Computed values

With vdW-DF2, we obtain for La5AgSe8 (I-4) an effective mass of electrons of 0.93 mₑ. With hybrid DFT (HSE06), we obtain for ruthenium cobalt silicide (Ru₆CoSi₇) (P4/mmm) a N(E) within ~0.4 eV of E_F of 0.150 states/eV per atom, a G_VRH of 93.03 GPa, a polycrystalline Young's modulus (Hill) of 251.8 GPa, a single-crystal elastic constant C11 of 539.3 GPa, a single-crystal elastic constant C12 of 163.8 GPa and a single-crystal elastic constant C13 of 149.6 GPa. With N12, we obtain for ε-FeSi (P213) (-4.5% biaxial strain in the (110) plane, other dimensions held) (remark: doubtful: the gap is so narrow that the bands may be crossed or inverted) a calculated minimum direct energy gap of 0.134 eV. In the lab, unstrained FeSi (P213) shows a smallest direct gap of 0.08 eV (single crystal, 4.2 K, infrared reflectivity and THz spectroscopy). Calculations on copper nickel oxide (Cu₂NiO₂) (C2/c) (↑↑↓↓) with DFT (r2SCAN) yield a highest spin magnetic moment among all atomic sites of 1.520 μ_B and a ΔE with respect to the FM-start solution of 7.227 meV per Ni atom. Calculations on MoPt (Pmma) (+3% biaxial strain in the (001) plane) with hybrid DFT (HSE06) yield a calculated band-gap energy of 0.00 eV. Calculations on CuAu3Ag2In4Sn2 (Pmm2) with HISS yield a calculated band-gap energy of 0.00 eV. With DFT (LDA), we obtain for C₂PbSc₄Zn (P6̄m2) a N(E) within ~0.2 eV of E_F of 0.767 states/eV per atom. Calculations on sodium silver gallium selenide (NaAgGa₂Se₄) (I4̄2m) with MACE-MPA-0 (machine-learned potential) yield a ΔH_f of -0.63 eV per atom. With hybrid DFT (HSE06), we obtain for strontium magnesium nickel fluoride (SrMg₂NiF₈) (P2/m) (remark: doubtful) an effective mass of electrons of 3.77 mₑ. Calculations on TaCdCu intermetallic (P4/nmm) with DFT (r2SCAN) yield an atomic volume of 16.7 Å³ per atom. With DFT (PBEsol), we obtain for ZrTiCo₂ intermetallic (Fm3̄m) a magnetic moment per atom of 0.27 μB/atom. With hybrid DFT (HSE06), we obtain for Fe3B (I-42m) (+3% biaxial strain in the (001) plane, other dimensions held) a calculated band-gap energy of 0.00 eV. With SOGGA, we obtain for barium calcium iridium oxide (BaCaIr₂O₈) (C2) (remark: doubtful: it includes the strain energy of another functional's geometry) a ΔH_f of -1.43 eV per atom. Calculations on indium aluminum arsenide (InAl₂As₃) (Cc) with hybrid DFT (HSE06) yield a ΔH_f of -0.55 eV per atom. With DFT (r2SCAN), we obtain for ZrFeCo₄ intermetallic (F4̄3m) a lattice constant a of 6.733 Å, a ρ of 8.332 g/cm³ and a mean nearest-neighbour (NN) spacing of 2.513 Å. Calculations on bismuth selenide (Bi₂Se) (P3̄m1) ([112̄0]–[11̄00] shear strain: +2.25%) with r2SCAN+D3(BJ) yield a calculated band-gap energy of 0.00 eV. Calculations on FrKNaBi intermetallic (P3̄m1) with PET-MAD-S 1.6 (machine-learned potential) yield a bulk modulus of 11 GPa. With rev-vdW-DF2, we obtain for Pt₄S₇Se₃Zr (P3m1) (+1.6% biaxial strain parallel to (0001), zero out-of-plane strain) a N(E) within ~0.4 eV of E_F of 0.163 states/eV per atom, a strain energy of 6.612 meV per atom and a mean in-plane normal stress in the tension-positive convention of 3.389 GPa. Calculations on Cs₂HI (P4/mbm) (+1% biaxial strain parallel to (001), zero out-of-plane strain) with DFT (PBEsol) yield an effective mass of electrons of 0.60 mₑ. With HSE06+SOC, we obtain for lithium neptunium oxide (Li₃NpO₄) (Fmmm) a highest spin magnetic moment among all atomic sites of 1.807 μ_B and a largest absolute orbital contribution to an atom's magnetic moment of 2.579 μ_B. With DFT (LDA), we obtain for hexagonal diamond Si (P6₃/mmc) (-3.6% biaxial strain parallel to (112̄0)) a strain energy of 34.18 meV per atom and a mean in-plane normal stress in the tension-positive convention of -7.596 GPa. Calculations on Ti3PtS8 (R-3m) (+3% biaxial strain in the (0001) plane) with GW (G₀W₀@HSE06) yield a calculated minimum direct energy gap of 1.348 eV. With r2SCAN+D3(BJ), we obtain for C₄H₁₂F₄O₂S₂Sn₂ (P1̄) (P = 1.5 GPa) an atomic volume of 10.5 Å³ per atom. In experiments on C4H12F4O2S2Sn2 (P-1) at ambient pressure, the volume is 11.90 Å³/atom (100 K, diffraction). Calculations on vanadium iridium nickel silicide (V₃IrNi₃Si₅) (R3m) with MACE-MPA-0 (machine-learned potential) yield a ΔH_f of -0.27 eV per atom. With rev-vdW-DF2, we obtain for AsI₂ (P1̄) (remark: doubtful) a lattice constant a of 4.427 Å. With DFT (LDA), we obtain for C₁₀H₄Bi₂S₂ (P2₁/c) a N(E) within ~0.4 eV of E_F of 0.096 states/eV per atom. With HLE16, we obtain for GeO₆Sn₃Zn₂ (Cm) a calculated minimum direct energy gap of 2.439 eV. With DFT (r2SCAN), we obtain for YAu₂GaAl intermetallic (P4/nmm) (+1.6% biaxial strain parallel to (001)) a calculated band-gap energy of 0.00 eV. Calculations on ScCr2AlO6 (R3) with WC yield a highest spin magnetic moment among all atomic sites of 2.735 μ_B. Calculations on HfPd₉Ga₂ intermetallic (P4/mmm) with DFT (PBEsol) yield a ΔH_f of -0.64 eV per atom. Calculations on S₄Sn₂Te₂Zr (P3̄m1) (P = 4 GPa) with r2SCAN+rVV10 yield a lattice constant a of 3.720 Å, a c of 17.71 Å, a ρ of 5.572 g/cm³, a mean nearest-neighbour (NN) spacing of 2.643 Å, a minimum first-shell distance around S of 2.573 Å and a longest center-to-vertex distance in the S coordination polyhedron of 2.583 Å. With PET-OMat-S (machine-learned potential), we obtain for zinc-blende SiGe (F-43m) a G_VRH of 53.24 GPa, a polycrystalline Young's modulus (Hill) of 128.3 GPa, a single-crystal elastic constant C11 of 125.0 GPa, a single-crystal elastic constant C12 of 46.09 GPa, a single-crystal elastic constant C44 of 65.08 GPa and a ν (Hill average) of 0.205.